{"formula": "BN", "sg": "P-6m2", "case": "at 6 GPa", "xc": "rev-vdW-DF2", "volume [Å³ per atom]": 8.0, "experimental value": "BN (F-43m) at ambient pressure: volume 5.91 Å³/atom (diffraction)"}